Computed values

Compound & Space group & System & experiment & Theory & Remark & Result \\
\hline
GeSi$_5$N$_8$ & R-3m, rhombohedral & under biaxial strain of +0.75% in the (0001) plane & - & DFT-PBEsol & - & calculated band gap 2.27 eV \\
Mg4NPCl2 & I-4m2 & - & - & r2SCAN+D3(BJ) & - & hole mass (harmonic mean over directions) 0.896 m_e \\
Ru & Fm-3m & - & Ru (P63/mmc): shear modulus 172 GPa, Young's modulus 430 GPa & SCAN & - & density of states within about 0.2 eV of the Fermi level 0.966 states/eV per atom; mean Fermi velocity 7.385 10⁵ m/s; shear modulus (Hill average) 207.7 GPa; Young's modulus (Hill average) 517.1 GPa; elastic constant C11 519.5 GPa; elastic constant C12 246.8 GPa \\
A15 vanadium-gallium & - & - & density 6.6 g/cm³ (A15 (Cr3Si type)), a = 4.815 Å (Cr3Si type (A15)) & DFT-PBE & - & density 6.738 g/cm³; mean distance to the nearest neighbour 2.464 Å; lattice constant a 4.787 Å; mean distance from the Ga site to its 12 nearest neighbours 2.676 Å \\
Ag$_2$AuCo & Pmm2, orthorhombic & without spin polarization & - & DFT-r2SCAN & doubtful & density of states within about 0.4 eV of the Fermi level 1.122 states/eV per atom \\
selenium(I) bromide (SeBr) & Aea2, orthorhombic & at p = 6 GPa & - & HSE06@PBE & - & calculated band gap 0.92 eV \\
dibismuth tetroxide (BiO$_2$) & Fm-3m, cubic & - & - & DFT (LDA) & - & density of states at the Fermi level 0.703 states/eV per atom; mean Fermi velocity 2.819 10⁵ m/s \\
zinc-blende GaAs & F-43m & -0.75% biaxial strain in the (110) plane & unstrained GaAs (F-43m): volume 22.59 Å³/atom (diffraction) & bond-order (force field) & - & volume 22.5 Å³ per atom \\
Ni2Pt & Immm & - & - & DFT-PBE & - & net moment 0.57 μB per atom \\
wurtzite CdSe & P63mc & - & - & DFT (LDA) & without LO-TO splitting & top optical phonon 192 cm⁻¹ \\
NbTaO$_5$ & Pmc2$_1$, orthorhombic & - & - & PW91 & - & energy of formation -2.78 eV per atom \\
PdCoGe & P63/mmc & - & - & DFT-PBEsol & not the ground state & density 10.01 g/cm³; mean distance to the nearest neighbour 2.479 Å; lattice constant a 4.184 Å; lattice constant c 5.208 Å; mean distance from the Co site to its 14 nearest neighbours 2.724 Å \\